crystal & space group & case & functional & remark & result & measured \\
\hline
GaPSe$_{4}$ & P$\bar{4}$2c, tetragonal & - & rVV10 & without LO-TO splitting & top zone-centre optical mode 404 cm-1 & - \\
Sb$_{2}$O$_{5}$ & Fdd2, orthorhombic & -1% biaxial strain in the (001) plane & PET-OMAD-S (machine-learned potential) & - & volume 14.4 Å³/atom & unstrained Sb2O5 (C2/c): volume 11.37 Å³/atom (diffraction) \\
Mg3TeS2 & Cmc21 & - & r2SCAN & - & average distance between S and its 4 nearest neighbours 2.460 angstrom & - \\
Ti$_{3}$Ru & Pm$\bar{3}$n, cubic & - & rMS-RPBEl & - & ΔE$_{f}$ -0.27 eV per atom & - \\
TlNbO$_{3}$ & R3m, rhombohedral & - & HSE06 & - & ΔE$_{f}$ -2.08 eV per atom & - \\
LiCNS & R3m, rhombohedral & - & rev-vdW-DF2 & - & ΔE$_{f}$ -0.42 eV per atom & - \\
Al$_{2}$CrN$_{3}$ & C2/m, monoclinic & on the lattice of Sc2CrN3 & r2SCAN & - & total magnetic moment per atom 0.00 μB/atom & - \\
V5Mo & P4/mmm & - & r2SCAN & - & DOS near E$_{F}$ (about ±0.2 eV) 1.410 states/eV per atom & - \\